crystal	symmetry	system	method	remark	result	observed
Be13C5N2	I-4m2	-	DFT-r2SCAN	-	theoretical band gap 1.83 eV	-
N2H8ThW6S20Br14	P-1	-	HSE06+D3	-	volume 22.7 Å³ per atom	-
W8Cu7PbO32	C2	-	DFT-HSE06	the magnetic order is undecided	magnetic moment 0.02 μB per atom	-
ReAlGe	P4/nmm	interstitial H	DFT-r2SCAN	-	volume that one added H atom takes up 2.9 Å³; change of the cell's net moment with one H atom added 0.00 μB	-
BiZr8Te15	C2/m	(001) surface	DFT-r2SCAN	-	adsorption energy of H by r2SCAN 0.01 eV	-
MgFeO2	P21/c	neutral Fe vacancy	r²SCAN+U	-	change of the net moment by a vacancy 6 μB	-
Ti3ScC3N	P4/nmm	-	DFT-r2SCAN	-	formation energy -1.26 eV per atom	-
La5Se7	C2/m	-	DFT-r2SCAN	-	bulk modulus 59 GPa	-
GdB3O6 (gadolinium metaborate)	R3	-	DFT-r2SCAN	-	formation energy -2.90 eV per atom	-
AlBeNi2	Fm-3m	-	DFT-r2SCAN	-	magnetic moment 0.00 μB per atom	-
ZnFe2O4 (ZFO)	R-3	-	r²SCAN+U	-	shear modulus 27 GPa; Young's modulus 75 GPa	ZnFe2O4 (Fd-3m): shear modulus 62.5 GPa (single crystal, Hill average of ultrasonic elastic constants of Watanabe et al.)
epsilon-titanium(II) oxide	-	-	DFT-r2SCAN	-	formation energy -2.80 eV per atom	TiO (phase not stated): formation enthalpy -2.691 eV/atom (298 K)